| formula | space group | case | observed | method | remark | E_f [eV per atom] |
|---|---|---|---|---|---|---|
| molybdenum rhenium sulfide (MoReS4) | Cm | - | - | PET-OMat-S (machine-learned potential) | doubtful: it includes the strain energy of another functional's geometry | -0.59 |
| Zr4CoAu | I422 | - | - | DFT-PBE | - | -0.29 |
| potassium copper sulfide (KCu3S2) | C2/m | - | - | DFT-PBEsol | - | -0.50 |
| ordered Na0.75Li0.25TaO3 | R32 | - | - | DFT-r2SCAN | - | -2.92 |
| yttrium cobalt oxide (YCoO3) | R-3c | - | - | DFT-PBEsol | - | -2.38 |
| lanthanum chromium germanide (LaCrGe3) | P6_3/mmc | - | - | DFT-r2SCAN | doubtful: it includes the strain energy of another functional's geometry | -0.47 |
| Li4CaMgSi2 | R3m | - | - | DFT-PBE | doubtful: it includes the strain energy of another functional's geometry | -0.19 |
| HfTiBN | R3m | - | - | PET-OMat-S (machine-learned potential) | - | -1.15 |
| 4H-SnS2 | P6_3mc | - | SnS2 (hexagonal, P-3m1): formation enthalpy -153.6 kJ/mol (298.15 K) | PBE+D3 | doubtful: it includes the strain energy of another functional's geometry | -0.40 |
| niobium tungsten telluride (NbWTe4) | - | freestanding sheet | - | DFT-PBEsol | doubtful | -0.24 |
| ilmenite-type LiNbO3 | - | - | LiNbO3 (rhombohedral, R3c): formation enthalpy -1342 kJ/mol, or -2.782 eV/atom (powder, 298 K, oxide melt solution calorimetry with thermochemical cycle) | DFT-PBE | doubtful: it includes the strain energy of another functional's geometry | -2.57 |
| hafnium tantalum oxide (HfTa2O6) | P-3m1 | - | - | SevenNet-0 (machine-learned potential) | - | -2.76 |
| MgSnO3 | Cm | - | - | DFT-PBEsol | - | -2.06 |
| Mo3Se2S4 | P1 | - | - | PBE+D3(BJ) | - | -0.90 |
| hafnium titanium nitride (HfTiN) | Cmmm | - | - | DFT-PBEsol | - | -1.44 |
| tin bismuth indium telluride (SnBiInTe4) | R3m | freestanding sheet, 1 layer | - | rev-vdW-DF2 | - | -0.21 |
| V2CrTa3C6 | P-6 | - | - | revPBE | - | -0.04 |
| Ge2SiN4 | Pm | - | - | r2SCAN+rVV10 | doubtful: it includes the strain energy of another functional's geometry | -0.62 |
| Nb2ZrTiO8 | I4/mmm | - | - | MACE-MPA-0 (machine-learned potential) | - | -2.81 |
| barium strontium platinum antimonide (BaSr2Pt3Sb3) | R32 | - | - | DFT-PBEsol | - | -0.92 |
| ordered Hf0.5Zr0.5PI0.75Cl0.25 | - | freestanding sheet | - | MACE-MPA-0+D3(BJ) (machine-learned potential) | - | -0.89 |
| LiGeTaO5 | C2/c | - | - | SevenNet-l3i5 (machine-learned potential) | - | -2.32 |
| BiScSb2Se2Te4 | - | sheet | - | DFT (LDA) | doubtful: it includes the strain energy of another functional's geometry | -0.42 |
| Mn9Ag2IrN3 | P-3m1 | - | - | DFT-PBE | - | -0.16 |